| compound | space group | system | observed | method | remark | result |
|---|---|---|---|---|---|---|
| cubic aluminium nitride | F-43m | Ge_{Al}, Ge doping level: 12.5% | - | PBEsol | - | lattice constant a 4.395 Å; mean distance from the doped site to its 4 nearest neighbours 1.913 Å; change in volume per atom 1.220 % |
| Mg4Sn2SiGeN8 | P1 | - | - | SevenNet-0 (machine-learned potential) | - | shear modulus (Hill average) 69.33 GPa; Young's modulus (Hill average) 178.0 GPa; highest zone-centre vibration of the computed cell 780.4 cm⁻¹; energy of mixing from Mg2SnGeN4 and Mg2SnSiN4 in the Pc structure 2.130 meV/atom; Poisson's ratio (Hill average) 0.284; longitudinal speed of sound in a polycrystal 7.213 km/s |
| 4H-lead diiodide | - | In_{Pb}, 1/8 substitution | - | PBE+D3 | doubtful: it includes the strain energy of another functional's geometry | substitution energy 0.8 eV |
| CoAg | R-3m | (11-20) surface, 5.4 Å film | - | WC | - | work function 4.0 eV |
| zinc-blende AlP | F-43m | neutral Al interstitial, 32-atom cell | undoped AlP (zincblende, F-43m): band gap 2.42 eV (300 K, indirect) | r²SCAN | doubtful: the moment doesn't fit the electron count, so bands are partly filled on this k-mesh | theoretical widest gap near the Fermi level 1.687 eV; theoretical gap between filled and empty levels 0.000 eV |
| Fe5Co4Ni | P4/mmm | (110) surface plane, slab thickness = 7.9 Å | - | PBEsol | - | magnetic moment 2.1 μB per atom |
| Zr3S4Se2 | - | v_{Se} (q = 0) in a sheet, 27-atom simulation cell | - | HSE06 | doubtful | net spin moment of the cell 2 μB |
| NaGdO2 | I41/amd | - | - | PBE | - | largest spin moment on one atom 6.768 μB |
| TiVO4 | Cmmm | (010) surface plane, slab thickness = 13.0 Å | - | PBEsol | - | work function 5.3 eV |
| Li2Si | R-3m | - | - | LDA | - | density of states within about 0.2 eV of the Fermi level 0.181 states/eV per atom |
| magnesium germanium nitride (MgGeN2) | P3m1 | - | - | PET-OMat-S (machine-learned potential) | - | formation energy -0.4 eV per atom |
| β-InSe | P63/mmc | - | band gap 1.34 eV (as the energy of the lowest free exciton, at 17 K, by optical absorption, on a single crystal) | HSEsol | - | theoretical widest gap near the Fermi level 1.001 eV; theoretical gap between filled and empty levels 1.001 eV |
| ZrCuInBi | P4/nmm | (100) surface plane, slab thickness = 8.4 Å | - | optB88-vdW | - | density of states within about 0.2 eV of the Fermi level 0.614 states/eV per atom |
| Cs2ZrPAs | Immm | - | - | PBE | - | formation energy -0.3 eV per atom |
| PtSSe | P-3m1 | Bi_{Pt}, 1/8 substitution | - | PBE | - | density of states within about 0.4 eV of the Fermi level 0.258 states/eV per atom |
| ordered ZnSe0.8Te0.2 | R3m | (11-20) surface plane, slab thickness = 4.0 Å | - | PBEsol | doubtful: it includes the strain energy of another functional's geometry | surface energy 0.4 J/m² |